Calculated properties

MACE-MPA-0 (machine-learned potential) run on Mg₂Hg₃S₄Te [R3m, no. 160] finished: E_f = -0.52 eV per atom
EAM (force field) run on MgPdAu6 [I4/mmm] finished: bulk elastic modulus = 146 GPa
vdW-DF3-opt2 run on NbAs (niobium monoarsenide) [I4₁md, no. 109], biaxially strained by -2% in the (110) plane finished: V/N = 16.9 Å³ per atom [experiment: unstrained NbAs (I41md): volume = 17.39 Å³/atom (diffraction)]
PET-OMAD-S (machine-learned potential) run on LaTaSi [P4/nmm, no. 129] finished: V/N = 22.6 Å³ per atom
PBEsol run on Nb₄Se₃S [P6̄m2, no. 187], at a pressure of 10 GPa (remark: doubtful: the average over energy may be far from the value at the Fermi level itself, and can even change the other way) finished: N(E) within ~0.2 eV of EF = 0.507 states/eV per atom
PBEsol run on SrCaAgSb [F4̄3m, no. 216] finished: lowest optical-branch frequency at the BZ center (negative for an imaginary mode) = 64.67 cm⁻¹
DD-r2SCANH+SOC run on Zn₂TiSnO₆ [R3, no. 146], constrained to the Zn₂HfSnO₆ lattice finished: calculated Eg (direct) = 5.062 eV
r2SCAN run on La₃AuGa₂ [P4/mmm, no. 123] finished: V/N = 26.9 Å³ per atom
TM run on Pt₂S₂SeTe [P3m1, no. 156] finished: N(E) within ~0.2 eV of EF = 0.208 states/eV per atom
PET-OMat-S (machine-learned potential) run on Ga3NPAs [P3m1] finished: elastic stiffness c44 = 40.32 GPa, Poisson's ratio νH in the Hill approximation = 0.268, HV (empirical estimate) = 6.546 GPa, isotropic aggregate VP = 5.291 km/s, shear sound speed (polycrystalline) = 2.978 km/s, θD^el = 372.1 K
r2SCAN run on MgGa4O7 [C2/c], at 3 GPa finished: total (electronic + ionic) dielectric constant = 15.7
HSE06 run on In3NAs2 [P3m1] finished: V/N = 23.7 Å³ per atom
PBEsol run on ZrSi₂ (zirconium disilicide) [P6/mmm, no. 191] finished: V/N = 16.3 Å³ per atom [experiment: ZrSi2 (Cmcm): volume = 16.79 Å³/atom (diffraction)]
HSE06+D3(BJ) run on C2H3AgClN [P21/m], at 6 GPa (remark: without LO-TO splitting) finished: top zone-centre optical mode = 3181 cm⁻¹
PBEsol run on CaSr₄Se₃S₂ [Cm, no. 8] finished: hole effective mass (harmonic mean over directions) = 0.435 m_0
evGW0@r2SCAN run on CaMg₂S₃ [Immm, no. 71] finished: calculated Eg (direct) = 5.006 eV
r2SCAN run on LuScS2O6ClF [Pm] finished: average high-frequency dielectric constant = 2.988, isotropically averaged refractive index n(λ → ∞) = 1.729
PET-OMat-S (machine-learned potential) run on D022-MgAl₃ (remark: without LO-TO splitting) finished: top zone-centre optical mode = 292 cm⁻¹
rSCAN run on NiPtAg₂O₄ [P2/m, no. 10], -1.5% [010] uniaxial strain finished: calculated Eg (direct) = 0.819 eV
HSE06 run on In₄AlNSb₄ [R3m, no. 160] finished: N(E) within ~0.2 eV of EF = 0.111 states/eV per atom
rMS-RPBEl run on Ir₂SnGeTe₈ [P1̄, no. 2] finished: E_f = -0.19 eV per atom
PET-OMat-S (machine-learned potential) run on SrCa2F6 [P-31m], -0.8% biaxial strain in the (0001) plane (remark: without LO-TO splitting) finished: top zone-centre optical mode = 381 cm⁻¹
WC run on WCuAl2 [I4/mmm] finished: N(E) within ~0.2 eV of EF = 0.975 states/eV per atom, ⟨vF⟩ = 2.279 10⁵ m/s
r2SCAN+rVV10 run on ZrPt₂S₂Te₄ [P3m1, no. 156], biaxially strained by +0.75% in the (0001) plane finished: calculated band-gap energy = 0.00 eV
LDA run on Ag₂ZnGeS₄ [I4̄2m, no. 121] finished: lowest optical-branch frequency at the BZ center (negative for an imaginary mode) = 49.91 cm⁻¹
BEEF-vdW run on Ba₃PtO₄ [I4/mmm, no. 139], biaxially strained by -0.5% in the (001) plane finished: V/N = 18.8 Å³ per atom
LDA run on AuAg [Pmmn, no. 59] (remark: doubtful) finished: ⟨vF⟩ = 9.963 10⁵ m/s
HISS run on Ba2Cu3Se5 [Cmmm] finished: V/N = 27.6 Å³ per atom
r2SCAN run on TiAg₂ [P6/mmm, no. 191] finished: V/N = 16.9 Å³ per atom
OFR2 run on BaS₃ (barium trisulfide) [Aea2, no. 41], -2.4% [010] uniaxial strain finished: energy relative to the unstrained structure = 1.220 meV/atom, longitudinal stress in uniaxial tension (+) or compression (−) = -0.556 GPa
HSE06 run on Mg₇Se₃Te₄ [R3m, no. 160] finished: E_f = -1.18 eV per atom
r2SCAN run on MgY3C [Pm-3m], +3% uniaxial strain along [110] finished: crystal density = 3.982 g/cm^3, mean nearest-neighbour distance = 2.704 Å, shortest Y–neighbor distance in the first coordination shell = 2.464 Å, distance from Y to its farthest first-shell neighbor = 2.532 Å, strain averaged over the two transverse directions = -0.730 %